First-principles data

## PdSe2 [Pa-3], (100) surface, 6.2 Å film
MACE-MPA-0 (machine-learned potential) results
surface energy per unit area: 0.17 J m⁻²

## RuNiGe4 [R-3m], neutral ruthenium-on-nickel antisite defect (RuNi), cell size N_atoms = 24
r²SCAN results
mean density of states in a window of roughly ±0.4 eV centred on E_F: 0.485 states/eV per atom

## rock-salt HfN [Fm-3m], (0 0 1) face, t_film = 9.0 Å
GGA-PBEsol results
mean density of states in a window of roughly ±0.2 eV centred on E_F: 0.438 states/eV per atom

## TaW2N3 [P-6m2], (11-20) face, t_film = 4.4 Å
rev-vdW-DF2 results
WF: 4.44 eV

## Hf4CP4 [I4/mmm]
GGA-PBEsol results
formation energy from the elements: -0.50 eV atom⁻¹

## Nb2CrMnP2 [Pmn21], (100) surface, 7.0 Å film
GGA-PBEsol results
WF: 4.29 eV

## RuRhCoAl3 [Amm2], neutral Rh vacancy, 24-atom cell, from the pure elements
GGA-PBE results
remark: doubtful: it includes the strain energy of another functional's geometry
E_f: 2.20 eV

## hcp Zn, (0001) face, t_film = 11.6 Å
GGA-PBEsol results
surface energy per unit area: 0.49 J m⁻²
expt.: surface energy = 0.4 J/m² (single crystal, (0001) face, 298 K, approximate value, cleavage)

## ordered CsBr0.5I0.5 [P4/mmm]
MACE-MPA-0 (machine-learned potential) results
mean atomic volume: 46.4 A^3/atom

## Cd4Mg2S5Te [P3m1], neutral cadmium-on-tellurium antisite defect (CdTe), cell size N_atoms = 48
GGA-PBE results
remark: doubtful
total spin moment m_s of the cell: 0.222 Bohr magnetons
largest single-site spin moment (m_max): 0.014 Bohr magnetons

## W2Pt3Au3 [P4mm]
GGA-PBE results
mean density of states in a window of roughly ±0.4 eV centred on E_F: 1.411 states/eV per atom

## CoNiCu [P3m1], (11-20) face, t_film = 3.8 Å
GGA-PBE results
mean NN distance: 2.371 Å
slab thickness d between the centres of the outermost atoms: 2.503 Å
minimum interatomic distance: 2.196 Å

## AgCl [R-3m], O substituting for Cl, under +2.4% of biaxial strain in the (111) plane, 1 in 16
GGA-PBE results
remark: doubtful: it includes the strain energy of another functional's geometry
substitutional energy: 1.46 eV

## 1T-TiTe2 [P-3m1], two-dimensional crystal, 4L
LDA results
WF: 5.11 eV
expt.: TiTe2 (1T-CdI2 type, P-3m1): work function = 5.5 eV ((001) face, very-low-energy electron diffraction)

## CaMnO3 [Pnma], (100) surface, 5.4 Å film
GGA-PBE results
remark: not the ground state
surface energy per unit area: 0.82 J m⁻²

## ordered Ta0.5Nb1.5O5 [Cm]
PBE0@PBE results
calculated E_gap: 4.20 eV

## In3Al2NAs4 [Cm]
LDA results
calculated energy gap between occupied and unoccupied states: 0.000 eV

## GeNiSi [F-43m], (1 1 0) face, t_film = 5.9 Å
GGA-PBE results
surface energy per unit area: 1.00 J m⁻²

## ordered Zn0.5Cd0.5Te [Pmc21]
PBE0@PBE results
calculated E_gap: 2.48 eV

## ZrO2 [P42/nmc], (100) surface, 5.4 Å film
GGA-PBE results
ionization potential (IP): 4.54 eV

## 2H-TaS2
PBE+D3(BJ) results
formation energy from the elements: -1.17 eV atom⁻¹
expt.: formation enthalpy = -354 kJ/mol, or -1.223 eV/atom (powder, Kubaschewski's thermochemical tables)

## BiSb3Te6 [Cm], sheet, 2 layers
PBE+D3(BJ) results
calculated minimum direct band gap: 0.281 eV
expt.: bulk BiSb3Te6 (alloy, R-3m): band gap = 0.17 eV (FTIR absorption edge)

## HfTaNbC3 [Imm2], (0 1 0) face, t_film = 4.5 Å
PET-OMat-S (machine-learned potential) results
surface energy per unit area: 1.57 J m⁻²

## Ga2SeS [P-3m1], sheet, 1 layer
PBE+D3(BJ) results
remark: doubtful
conduction band minimum below the vacuum level: 3.91 eV